TaMoSe4 [#187] was studied in PBE+D3(BJ), where its average DOS within approximately ±0.4 eV of the Fermi level equals 0.366 states/eV per atom.
Within rev-vdW-DF2, LiZrSiP [#129] is found to have an average DOS within approximately ±0.4 eV of the Fermi level of 0.173 states/eV per atom.
Al7Mo [Pm-3] was studied in DFT-PBE, where its average DOS within approximately ±0.4 eV of the Fermi level equals 0.302 states/eV per atom.
Substitutional Ta in Nb (1 in 32) was studied in DFT-PBE, where its average DOS within approximately ±0.4 eV of the Fermi level equals 1.381 states/eV per atom.
Within WC, Li5Zn [P-62m] is found to have an average DOS within approximately ±0.4 eV of the Fermi level of 0.409 states/eV per atom.
Within PW91, the neutral H interstitial in Al2Ir [#123] (24-atom cell) is found to have an average DOS within approximately ±0.4 eV of the Fermi level of 0.278 states/eV per atom.
Within WC, MnPdNi6 [#123] is found to have an average DOS within approximately ±0.4 eV of the Fermi level of 1.481 states/eV per atom, a spin polarisation in the vicinity of the Fermi level of -17.14 % and a maximum local spin moment of 2.888 Bohr magnetons.
Within MS2, Zr2TaC2N [#139] is found to have an average DOS within approximately ±0.4 eV of the Fermi level of 0.280 states/eV per atom.
CuAuSn [I4/mmm] was studied in DFT (LDA), where its average DOS within approximately ±0.4 eV of the Fermi level equals 0.293 states/eV per atom.
Ni substituting for Cu in PtCuAl3 [P3m1] (1 in 6) was studied in DFT-PBEsol, where its average DOS within approximately ±0.4 eV of the Fermi level equals 0.202 states/eV per atom.
Within LAK, SrHfZn2Cd2Sb4 [#10] is found to have an average DOS within approximately ±0.4 eV of the Fermi level of 0.315 states/eV per atom.
Within DFT-PBEsol, a neutral Zr vacancy (site 2 of 2) in Zr3NbC4 [R-3m] (32-atom cell) is found to have an average DOS within approximately ±0.4 eV of the Fermi level of 0.319 states/eV per atom.
Within DFT-PBE, a Cu dopant on a Li site in LiAg3 [#194] (25% Cu) (remark: doubtful) is found to have an average DOS within approximately ±0.4 eV of the Fermi level of 0.288 states/eV per atom.
AlGaSb2 [#21] was studied in DFT-PBE, where its average DOS within approximately ±0.4 eV of the Fermi level equals 0.396 states/eV per atom.
A Zr dopant on a Hf site in FeB-type HfSi (1 in 16) was studied in r²SCAN+D3(BJ)-ATM, where its average DOS within approximately ±0.4 eV of the Fermi level equals 0.256 states/eV per atom.
Tl2Al2P2SbAs [#6] was studied in DFT-PBE, where its average DOS within approximately ±0.4 eV of the Fermi level equals 0.148 states/eV per atom and its enthalpy of mixing ΔH_mix from the P3m1 end members TlAlPAs and TlAlPSb equals 7.096 meV atom⁻¹.
A 2D slab of TaS2 was studied in DFT-PBEsol (remark: doubtful), where its average DOS within approximately ±0.4 eV of the Fermi level equals 0.604 states/eV per atom.
A P dopant on a Se site (next to 2 Sn and 1 Zr) in ZrSnSe4 [#10] (1 in 16) was studied in PBE+D3(BJ), where its average DOS within approximately ±0.4 eV of the Fermi level equals 0.286 states/eV per atom.
Within vdW-DF-cx, Al substituting for Si (next to 5 Si and 5 W) in W2GeSi3 [Aem2] (5.56% Al) is found to have an average DOS within approximately ±0.4 eV of the Fermi level of 0.167 states/eV per atom.
VMoWNbO8 [Pmmm] was studied in DFT-PBE (remark: doubtful), where its average DOS within approximately ±0.4 eV of the Fermi level equals 0.563 states/eV per atom.
A neutral Sb-on-In antisite (next to 1 P and 3 Sb) in In2Ga4PSb5 [Pm] (24-atom cell) was studied in DFT-PBEsol, where its average DOS within approximately ±0.4 eV of the Fermi level equals 0.167 states/eV per atom.
Within PBE+D3(BJ), a neutral S vacancy (site 3 of 4) in NbW3S8 [#25] (24-atom cell) is found to have an average DOS within approximately ±0.4 eV of the Fermi level of 0.239 states/eV per atom.
Within DFT-PBEsol, a neutral Si vacancy (next to 1 C) in Si3C [#166] (32-atom cell) is found to have an average DOS within approximately ±0.4 eV of the Fermi level of 0.212 states/eV per atom.
Within DFT-PBE, L21 TiAlCo2 (remark: doubtful) is found to have an average DOS within approximately ±0.4 eV of the Fermi level of 0.784 states/eV per atom, a maximum local spin moment of 0.000 Bohr magnetons, a free-carrier plasma energy averaged over all directions of 3.557 eV, a direction-averaged resistivity scaling figure of merit (ρ0λ) of 9.578 10⁻¹⁶ Ω m², an enthalpy of mixing ΔH_mix from the Pm-3m end members TiCo and AlCo of -116.4 meV atom⁻¹ and a spin polarisation in the vicinity of the Fermi level of 54.84 %. In experiments on it, the ordered moment is 0.35 μB (for Co).
Within PBE+D3(BJ), As substituting for Te (next to 1 Bi and 2 Sb) in BiSbTe3 [Cm] (16.7% As) is found to have an average DOS within approximately ±0.4 eV of the Fermi level of 0.244 states/eV per atom.
Within DFT-PBE, the neutral N interstitial in IrCu2 [#164] (under -1.5% of biaxial strain in the (0001) plane ({111} on the underlying cubic axes), 27-atom cell) is found to have an average DOS within approximately ±0.4 eV of the Fermi level of 0.618 states/eV per atom.
An Ag dopant on an Au site (next to 6 Ga and 3 Mg) in MgAuGa [#157] (1 in 9) was studied in RPBE, where its average DOS within approximately ±0.4 eV of the Fermi level equals 0.286 states/eV per atom.
Within WC, a neutral Ti vacancy in TiNbH4 [#166] (24-atom cell) is found to have an average DOS within approximately ±0.4 eV of the Fermi level of 0.305 states/eV per atom.
Within DFT-r2SCAN, CSi2 [Fddd] is found to have an average DOS within approximately ±0.4 eV of the Fermi level of 0.200 states/eV per atom.
Within optB88-vdW, NbSnS4 [#164] is found to have an average DOS within approximately ±0.4 eV of the Fermi level of 0.325 states/eV per atom.
FeCoPdNi [Pmmm] was studied in MS2, where its average DOS within approximately ±0.4 eV of the Fermi level equals 0.433 states/eV per atom, its spin polarisation in the vicinity of the Fermi level equals -32.67 % and its maximum local spin moment equals 3.016 Bohr magnetons.
Within DFT-PBE, Ga substituting for Sn in SnGe9 [R3m] (1 in 4) is found to have an average DOS within approximately ±0.4 eV of the Fermi level of 0.084 states/eV per atom.